[r²SCAN] lanthanum orthoniobate (LaNbO4) in P2_1: shear modulus = 61 GPa, Young's modulus = 159 GPa
[r²SCAN] Be2PdO3 in P4_2/mmc: density = 5.56 g/cm³, energy above competing phases = 82 meV/atom, cohesive energy = 5.47 eV/atom
[r²SCAN] CuBe2BS4 in Pmn21: shear modulus = 69 GPa, Young's modulus = 171 GPa
[r²SCAN+rVV10, from the optical spectrum] CaNiGa2 in Cmcm: plasma energy of the free electrons = 5.05 eV
[r²SCAN] HfTaSi in P4/nmm: magnetic moment = 0.00 μB per atom
[PBEsol] Sc3Zr3FeInBi in P-6: bulk modulus = 86 GPa
[r²SCAN+rVV10] Sm6Ni15Sb10 in P6_3/m: resistivity times mean free path = 26.1 10⁻¹⁶ Ω m², resistivity times mean free path, along the best axis = 12.6 10⁻¹⁶ Ω m², resistivity times mean free path, along the worst axis = 55.7 10⁻¹⁶ Ω m², spin polarisation of the current, negative for the minority spin = 0.00 %, ratio of the highest to the middle plasma frequency = 2.3
[r²SCAN] Sc2NS in P6_3/mmc, (10-10)-oriented surface: surface energy = 1.23 J/m²
[r²SCAN+rVV10] Na7SBr2 in P4/mmm: formation energy = -0.93 eV per atom
[PBEsol] Ti6Sb2O in P-3m1: magnetic moment = 0.00 μB per atom
[r²SCAN] BiTe4I in P3m1: density = 6.15 g/cm³, energy above competing phases = 51 meV/atom, cohesive energy = 2.26 eV/atom
[HSE06] strontium aluminum niobate (Sr2AlNbO6) in Fm-3m, temperature: 300: lattice thermal conductivity along c at 300 K by the Boltzmann equation in HSE06 = 9.38 W/(m K)
[r²SCAN+rVV10] SrZn2Sb2 in C2/m: formation energy = -0.52 eV per atom
[r²SCAN+rVV10] InAlP2 in I-42d: theoretical band gap = 1.93 eV; vs experiment: In0.5Al0.5P (zincblende random alloy, F-43m): smallest direct gap = 2.6 eV (film, low-temperature optical absorption)
[r²SCAN+U] NaMn2FeO6 in C2/m, temperature: 300: share of the heat-carrying phonons' scattering that is by four-phonon collisions at 300 K by the Boltzmann equation in r2SCAN+U = 14.1 %, free path beyond which half of the heat is carried at 300 K by the Boltzmann equation in r2SCAN+U = 22.9 nm
[PBEsol] Pt2BeGa2 in P-3m1: bulk modulus = 166 GPa